Computed values

| compound | space group | system | method | remark | result | observed |
|---|---|---|---|---|---|---|
| n = 2 Ruddlesden–Popper Sr$_3$Ti$_2$O$_7$ | - | -1.6% biaxial strain in the (001) plane | rigid-ion Morse (force field) | - | strain-induced change in total energy 4.712 meV per atom; mean biaxial stress (tension positive) -3.724 GPa | - |
| K2PtSe2 | Cmc21 | - | PBE0-1/3+SOC | - | calculated E$_g$ (direct) 3.796 eV | - |
| Ba2IBr3 | P-4m2 | - | rVV10 | - | formation energy from the elements -2.4 eV per atom | - |
| MgNbZnNi | F$\bar{4}$3m | - | LAK | - | volume per atom 15 Å3/atom | - |
| ferroelectric LiNbO3 | R3c | - | DFT (PBEsol) | - | volume per atom 11 Å3/atom | volume = 10.62 Å³/atom (293 K, diffraction) |
| CaSc$_2$Pt$_3$ | P4/mmm | - | PET-OMat-S (machine-learned potential) | - | volume per atom 19 Å3/atom | - |
| Pb$_2$BiNbO$_6$ | R3 | on the lattice of Sn2BiNbO6 | r2SCAN meta-GGA | - | calculated E$_{gap}$ 2.5 eV | - |
| CdY$_2$Ag | P4/mmm | - | DFT-LDA | - | formation energy from the elements -0.4 eV per atom | - |
| Li$_3$TaSe$_3$S | Cm | - | HSEsol | - | conduction-band effective mass 1.21 m_0 | - |
| Ir$_2$SbAsSe$_2$ | P2$_1$ | -2.25% uniaxial strain along [001] | PET-OMAD-S (machine-learned potential) | - | volume per atom 18 Å3/atom | - |
| Ag$_3$In$_2$I$_5$ | C2/m | - | DFT (PBEsol) | - | hole effective mass (harmonic mean over directions) 0.586 m_0; isotropic shear modulus μ (Hill approximation) 8.69 GPa; isotropic Young's modulus in the Voigt–Reuss–Hill (VRH) scheme 23.68 GPa; Poisson's ratio (Voigt–Reuss–Hill average) 0.362; polycrystalline P-wave velocity 2.504 km s⁻¹ | - |
| OsP4 | C2221 | - | DFT-LDA | - | conduction-band effective mass 0.34 m_0 | - |
| In3P2As | Imm2 | - | PET-MAD-S 1.6 (machine-learned potential) | - | isotropic shear modulus μ (Hill approximation) 27.72 GPa; isotropic Young's modulus in the Voigt–Reuss–Hill (VRH) scheme 72.29 GPa; Poisson's ratio (Voigt–Reuss–Hill average) 0.304; empirical-model Hv 4.185 GPa; polycrystalline P-wave velocity 4.433 km s⁻¹; polycrystalline transverse sound velocity 2.352 km s⁻¹ | - |
| ordered Sc$_{0.4}$In$_{0.2}$Al$_{0.4}$N | C2/m | +2% biaxial strain in the (001) plane, other dimensions held | HISS | - | calculated E$_g$ (direct) 3.838 eV | - |
| Ca$_4$ScGa$_5$O$_{13}$ | I$\bar{4}$ | - | HSE06 hybrid DFT | doubtful: it includes the strain energy of another functional's geometry | mixing energy relative to Ca$_4$Sc$_6$O$_{13}$ and Ca$_4$Ga$_6$O$_{13}$ in the I$\bar{4}$3m structure 0.505 meV per atom | - |
| B1 NbC | - | +2.25% uniaxial strain along [111] | PET-MAD-S 1.6 (machine-learned potential) | - | strain-induced change in total energy 3.136 meV per atom; uniaxial stress (+ tensile, − compressive) 4.293 GPa | - |